Simulation summary

AgGaNBr [#160]; optB86b-vdW; theoretical energy band gap 0.00 eV
Fe3NiB2(110) slab [#42], d_slab = 7.2 Å; DFT-PBE (remark: doubtful: it includes the strain energy of another functional's geometry); E_surf 2.42 J/m2
WMoN2 [#156], neutral Mo vacancy, +1% biaxial (0001) strain, 36-atom supercell, elemental reference states; PET-OMAD-S (machine-learned potential); ΔEf -1.63 eV
CoPtNi(100) slab [#129], d_slab = 3.9 Å; DFT-PBEsol; average nearest-neighbour interatomic distance 2.385 Å; slab thickness d between the centres of the outermost atoms 2.862 Å; minimum interatomic distance 2.239 Å
chromium silicon telluride (CrSiTe3) [#148]; rVV10; highest spin moment of any atom 3.004 μB [observed: ordered moment = 2.86 μB (layered rhombohedral, single crystal, for Cr, 2 K, dc magnetization)]
Sc2Se2Te, neutral Te vacancy in a sheet, periodic cell with 35 atoms; DFT-PBE (remark: doubtful: the moment doesn't fit the electron count, so bands are partly filled on this k-mesh); cell spin magnetic moment 0.755 μB; highest spin moment of any atom 0.100 μB
InGaAl2N4 [Cm]; DFT-PBEsol; lattice constant a 11.90 Å; b 3.222 Å; length of lattice vector c 5.601 Å; ρ_calc 5.149 g/cm³; average nearest-neighbour interatomic distance 1.929 Å; angle between the a and c axes of the conventional cell 117.8 degrees
Ge2SSe [#11], free-standing 2D crystal, 2-layer-thick film; SCAN; IP 4.83 eV [observed: Ge2SSe (alloy, Pnma): ionisation energy = 5.6 eV (XPS)]